Simulation summary

| Formula | Space group | Theory | Remark | Debye temperature ΘD from the average sound velocity [K] | observed |
|---|---|---|---|---|---|
| Pt2Si (diplatinum silicide) | I4/mmm | PBEsol | - | 289.3 | - |
| IrYF6 | R-3 | r2SCAN | doubtful: it relaxed to a cell whose proportions differ from the given one's by over 8% | 226.4 | - |
| Zr3CP | Cmcm | r2SCAN | - | 526.6 | - |
| CuPt | Pmma | HSE06 | - | 203.8 | CuPt (R-3m): Debye temperature 314 K (from the low-temperature heat capacity, on a sample with 50.44 at.% Pt) |
| Hf2NbIn | Cmcm | r2SCAN | - | 255.4 | - |
| Ga3Al2P4Sb | Imm2 | PET-OMAD-S (machine-learned potential) | - | 369.4 | - |
| Hf4C3N | Cmmm | PBEsol | - | 567.6 | - |
| Ga7N3P3As | Imm2 | PET-OMAD-S (machine-learned potential) | - | 431.7 | - |